{"formula": "orthorhombic antiperovskite Sr₃SiO", "xc": "DFT (PBEsol)", "V/N [Å^3/atom]": 24.9, "observed": "volume = 25.54 Å³/atom (diffraction)"}
{"formula": "Pb2SiGeO6", "sg": "Fm-3m", "xc": "MACE-MPA-0 (machine-learned potential)", "V/N [Å^3/atom]": 11.4}